{"formula": "Hf₂Ti₂SnS₁₀", "sg": "C2/m", "xc": "HSE12s", "remark": "doubtful", "electron effective mass [m₀]": 0.65}
{"formula": "KTlCu₂Cl₄", "sg": "I222", "case": "(010) slab, 14.7-Å-thick slab", "xc": "r2SCAN", "valence band maximum below the vacuum level [eV]": 5.93}
{"formula": "CsAgCl2", "sg": "P4/nmm", "case": "(001) surface, 9.7 Å film", "xc": "mBEEF", "theoretical direct band gap [eV]": 3.367}
{"formula": "Zr₂S₃", "sg": "R3̄", "case": "Sc-on-Zr substitution (Sc_{Zr}) (site 2 of 3), 1 in every 16 substituted", "xc": "AM05", "remark": "doubtful: it includes the strain energy of another functional's geometry", "ΔE_sub [eV]": -0.61}
{"formula": "Pb₂CdTe₃", "sg": "Immm", "xc": "SCAN+rVV10", "theoretical energy band gap [eV]": 0.00}
{"formula": "Ag₂CdSiSSe₃", "sg": "Cm", "xc": "r²SCAN+D3(BJ)-ATM", "heat of formation [eV per atom]": -0.47}
{"formula": "Mg₂Pd₉Au", "sg": "P4/mmm", "case": "neutral Au-on-Mg antisite (Au_{Mg}), 24-atom supercell, referenced to the pure elements", "xc": "r2SCAN", "defect formation energy [eV]": 1.52}
{"formula": "Ba4ZnAl", "sg": "P4/mmm", "case": "neutral Al interstitial, 24-atom cell", "xc": "r²SCAN+SOC", "density of states N(E) averaged over approximately E_F ± 0.4 eV [states/eV per atom]": 0.891}
{"formula": "WPt₃", "sg": "P6₃/mmc", "case": "(101̄0) slab, 9.5-Å-thick slab", "xc": "SCAN+rVV10", "WF [eV]": 5.58}
{"formula": "Ni₂AgCuIn₈", "sg": "P422", "xc": "HSE06", "density of states N(E) averaged over approximately E_F ± 0.4 eV [states/eV per atom]": 0.363}
{"formula": "RuPdGa₂", "sg": "P4/mmm", "xc": "WC", "density of states N(E) averaged over approximately E_F ± 0.2 eV [states/eV per atom]": 0.257, "mean Fermi speed [10⁵ m/s]": 7.230}
{"formula": "KBa₃Nb₄O₁₂", "sg": "P4/mmm", "xc": "PBEsol", "density of states N(E) averaged over approximately E_F ± 0.4 eV [states/eV per atom]": 0.221}
{"formula": "Zr₄Ir₄FeCoNi₂Al₄", "sg": "I4̄2m", "xc": "PBEsol", "mixing energy relative to Zr₂Ir₂CoNiAl₂ and Zr₂Ir₂FeNiAl₂ in the P4̄m2 structure [meV per atom]": -0.684}
{"formula": "TiNb", "case": "(110) film, about 14 Å thick, with Fe for the outermost Nb", "xc": "r2SCAN", "remark": "doubtful", "WF [eV]": 3.92}
{"formula": "La₂Pd₂O₅", "sg": "P4₂/m", "case": "Ag-on-Pd substitution (Ag_{Pd}), 1 in every 8 substituted", "xc": "HSE06", "theoretical max. energy gap near E_F [eV]": 1.756, "theoretical HOMO-LUMO gap [eV]": 1.756, "total spin moment per cell [Bohr magnetons]": 1, "maximum spin magnetic moment on a single atom [Bohr magnetons]": 0.409}
{"formula": "Ti3MoN2", "sg": "C2/m", "case": "(100) surface, 8.5 Å film", "xc": "HSE06", "WF [eV]": 3.22}
{"formula": "Ti₄N₃", "sg": "I4/mmm", "case": "neutral missing Ti atom (V_{Ti}) (5-fold site), simulation box of 35 atoms", "xc": "N12", "density of states N(E) averaged over approximately E_F ± 0.4 eV [states/eV per atom]": 0.600}
{"formula": "Mo₂AlN", "sg": "P6₃/mmc", "xc": "r2SCAN", "unit-cell edge length a [Å]": 2.833, "c lattice constant [Å]": 14.67}
{"formula": "Ba₃Au₃In₆Si₂Ge", "sg": "Fmm2", "xc": "PBEsol", "density of states N(E) averaged over approximately E_F ± 0.4 eV [states/eV per atom]": 0.363, "mixing energy relative to BaAuIn₂Ge and BaAuIn₂Si in the I4mm structure [meV per atom]": 0.138}
{"formula": "Ag₅Cu₃", "sg": "Pmm2", "case": "Au-on-Cu substitution (Au_{Cu}) (site 2 of 2), 1 in every 12 substituted", "xc": "HSE06", "density of states N(E) averaged over approximately E_F ± 0.4 eV [states/eV per atom]": 0.228}
{"formula": "ZrCu₂Zn₁₀", "sg": "P1̄", "xc": "LDA", "density of states N(E) averaged over approximately E_F ± 0.4 eV [states/eV per atom]": 0.286}
{"formula": "anatase TiO₂", "case": "(110) slab, 5.3-Å-thick slab", "xc": "r2SCAN", "EA [eV]": 4.30, "observed": "TiO2 (anatase, I41/amd): electron affinity = 4.1 eV (conduction band minimum relative to vacuum)"}
{"formula": "CaSiF6", "sg": "R-3", "case": "neutral Ca vacancy, 32-atom cell, from the pure elements", "xc": "r2SCAN", "defect formation energy [eV]": 15.63}
{"formula": "Ta₂IrGa₃", "sg": "P6₃/mmc", "case": "Nb-on-Ta substitution (Nb_{Ta}), 1 in every 12 substituted", "xc": "HSE06", "density of states N(E) averaged over approximately E_F ± 0.4 eV [states/eV per atom]": 0.400}
{"formula": "Cu3P", "sg": "P63cm", "case": "neutral Cu vacancy (site 4 of 4), 24-atom cell", "xc": "HSE06", "density of states N(E) averaged over approximately E_F ± 0.4 eV [states/eV per atom]": 0.125}
{"formula": "LaPdGa₂Al₄", "sg": "P4/mmm", "case": "neutral missing Ga atom (V_{Ga}), simulation box of 32 atoms", "xc": "HSE06", "density of states N(E) averaged over approximately E_F ± 0.4 eV [states/eV per atom]": 0.218}
{"formula": "W₂Mo₂S₅Te₃", "sg": "P3m1", "case": "Sb-on-Te substitution (Sb_{Te}) (site 3 of 3), 1 in every 9 substituted", "xc": "LDA", "remark": "doubtful: it includes the strain energy of another functional's geometry", "ΔE_sub [eV]": 0.89}
{"formula": "AgInTe₂", "sg": "I4̄2d", "xc": "HSE06", "theoretical max. energy gap near E_F [eV]": 0.953, "theoretical HOMO-LUMO gap [eV]": 0.953, "observed": "band gap = 0.96 eV"}
{"formula": "Pd₃NiCu₂", "sg": "P4/mmm", "xc": "PET-OMat-S (machine-learned potential)", "remark": "without LO-TO splitting", "top zone-centre optical mode [cm-1]": 213}
{"formula": "Ta₂Mo₃CrC₆", "sg": "P3m1", "case": "neutral missing Mo atom (V_{Mo}) (site 2 of 3), simulation box of 48 atoms", "xc": "HSE06", "density of states N(E) averaged over approximately E_F ± 0.4 eV [states/eV per atom]": 0.340}
{"formula": "CuInS2", "sg": "Pnma", "xc": "PET-OMAD-S (machine-learned potential)", "Hill shear modulus [GPa]": 26.72, "VRH Young's modulus [GPa]": 71.64, "Poisson's ratio (Voigt–Reuss–Hill average)": 0.340, "aggregate compressional wave velocity V_P [km s⁻¹]": 4.582, "isotropic aggregate V_S [km s⁻¹]": 2.254, "Debye temperature derived from elastic moduli [K]": 281.7, "observed": "CuInS2 (I-42d): Debye temperature = 273 K (calorimetric, low-temperature heat capacity)"}
{"formula": "LiBaP", "sg": "P6₃/mmc", "case": "(112̄0) slab, 11.2-Å-thick slab", "xc": "HSE06", "valence band maximum below the vacuum level [eV]": 3.32}